## HfSn2S4Se2 (Cm), +2.4% biaxial strain in the (001) plane, other dimensions held
rVV10 results
remark: without LO-TO splitting
highest phonon wavenumber at q = 0 (without LO–TO splitting): 293 cm^-1

## WAlO$_4$ (C2/m), (001) plane strained biaxially by +2%
DD-r2SCANH results
calculated E$_{gap}$: 2.79 eV

## TiSn$_3$S$_6$Te$_2$ (P3m1), ε_[11$\bar{2}$0] = -3%, uniaxial
HSE06+D3(BJ) results
calculated E$_{gap}$: 0.00 eV

## pyrochlore lutetium titanate, ε_[001] = +1%, uniaxial
DFT-LDA results
calculated E$_{gap}$: 2.48 eV

## ordered Mg$_{0.75}$Hg$_{0.25}$S (P$\bar{4}$3m), (110) plane strained biaxially by +1%
r²SCAN results
theoretical density: 3.520 g/cm^3
mean nearest-neighbour distance: 2.471 Å
smallest first-neighbour distance of sulfur: 2.456 Å
maximum first-shell S–neighbour separation r$_{max}$: 2.575 Å
perpendicular strain ε$_⊥$ along the (110) normal: -0.917 %

## HgSnSTe (C2/m), lattice fixed to that of PbSnSTe
HISS results
calculated E$_{gap}$: 0.00 eV

## CsRb2MnO4 (I-4)
r²SCAN results
remark: without LO-TO splitting
highest phonon wavenumber at q = 0 (without LO–TO splitting): 799 cm^-1

## CdZn$_7$Se$_2$Te$_6$ (Pmm2), (010) plane strained biaxially by +1.6%
GGA-PBEsol results
calculated E$_{gap}$: 0.77 eV

## Sc2TaAsO8 (Cmmm)
HISS results
calculated E$_{gap}$: 3.94 eV

## ZrPtCuAl (F$\bar{4}$3m)
EAM (force field) results
remark: without LO-TO splitting
highest phonon wavenumber at q = 0 (without LO–TO splitting): 217 cm^-1

## SnSb$_2$Te$_4$ (R$\bar{3}$m)
LC-ωPBE results
calculated E$_{gap}$: 3.52 eV

## rock-salt GaN (Fm-3m), -2% biaxial strain in the (111) plane
GGA-PBEsol results
energy difference ΔE with respect to the unstrained lattice: 14.24 meV/atom
average in-plane stress (σ$_{xx}$ + σ$_{yy}$)/2 (tensile > 0): -12.59 GPa

## WAuSe$_4$ (P2/m)
HSE results
D(E) averaged from about 0.4 eV below to about 0.4 eV above E$_F$: 0.329 states/eV per atom
highest Γ-point phonon frequency of the simulation cell: 236.7 cm^-1

## 1T-hafnium diselenide
PET-MAD-S 1.6+D3(BJ) (machine-learned potential) results
direction-averaged lattice contribution to the thermal conductivity at 300 K: 5.881 W m⁻¹ K⁻¹
κ$_L$ (⊥ c, 300 K): 8.001 W m⁻¹ K⁻¹
c-axis lattice thermal conductivity at 300 K: 1.642 W m⁻¹ K⁻¹
direction-averaged lattice contribution to the thermal conductivity at 300 K with every element isotopically pure: 5.934 W m⁻¹ K⁻¹

## FePt$_2$In (P4/mmm)
WC results
remark: not the ground state
calculated E$_{gap}$: 0.00 eV

## Y2Ga2AlBAs6 (C2)
HSE results
remark: doubtful: the cell and its end members may not have kept one structure
YGaAlAs$_3$–YGaBAs$_3$ mixing energy (C2221 endmembers as reference): -4.053 meV/atom

## bismuth telluride (Bi$_2$Te$_3$) (C2/m)
PET-OMat-S+D3(BJ) (machine-learned potential) results
cell volume per atom: 33.8 Å³/atom
measured: Bi2Te3 (R-3m): volume 33.95 Å³/atom (diffraction)

## ScZn3InO6 (R3m), at 8 GPa
GGA-PBEsol results
calculated E$_{gap}$: 1.43 eV

## Ag$_3$Au$_3$O$_4$ (R$\bar{3}$m)
AM05 results
cell volume per atom: 16.0 Å³/atom

## Ru$_3$Cu$_2$Al$_5$ (P2/m)
GGA-PBEsol results
enthalpy of formation: -0.56 eV per atom

## Zr$_3$VO (Pm$\bar{3}$m)
GGA-PBEsol results
calculated E$_{gap}$: 0.00 eV

## sodium tetraiodoaluminate (NaAlI$_4$) (I$\bar{4}$), lattice fixed to that of CuAlI$_4$
PET-OMAD-S+D3(BJ) (machine-learned potential) results
softest optical mode frequency at q = 0 (negative if unstable): 35.68 cm^-1

## Zn$_4$Sn$_3$GeN$_8$ (P1), external pressure of 15 GPa
HSE12s results
calculated smallest direct gap: 2.372 eV

## CrB-type YGe (Cmcm), +1.2% shear strain between [010] and [100]
r²SCAN results
D(E) averaged from about 0.2 eV below to about 0.2 eV above E$_F$: 0.456 states/eV per atom
⟨v$_F$⟩: 4.969 10⁵ m/s
energy difference ΔE with respect to the unstrained lattice: 0.565 meV/atom
σ$_{shear}$: 0.659 GPa

## In$_2$Al$_5$P$_3$As$_4$ (R3m), ε_[0001] = -4.5%, uniaxial
HSE results
calculated E$_{gap}$: 1.70 eV

## chlorine (Cl) (Cmce), external pressure of 8 GPa
BLYP+D3 results
calculated smallest direct gap: 1.839 eV

## Ba$_2$InPO$_6$ (Fm$\bar{3}$m), (001) plane strained biaxially by +0.75%
PET-OMat-S (machine-learned potential) results
softest optical mode frequency at q = 0 (negative if unstable): 129.2 cm^-1

## MgScCu$_4$ (F$\bar{4}$3m), lattice fixed to that of MgYCu$_4$
r²SCAN results
electron-phonon interaction constant lambda: 0.306
electronic mean free path ℓ at 300 K: 8.825 nm

## KNa$_2$CdH$_5$ (Immm)
r²SCAN results
cell volume per atom: 14.7 Å³/atom

## bismuth niobate (BiNbO$_4$) (Cmc2$_1$), ε_[010] = +1.5%, uniaxial
GGA-PBEsol results
cell volume per atom: 13.9 Å³/atom
measured: unstrained BiNbO4 (P-1): volume 13.55 Å³/atom (diffraction)

## Al$_3$PAs$_2$ (P3m1)
r²SCAN results
electron effective mass: 0.32 m0

## SnPt$_2$S$_2$Se$_4$ (Cm)
rVV10 results
remark: without LO-TO splitting
highest phonon wavenumber at q = 0 (without LO–TO splitting): 277 cm^-1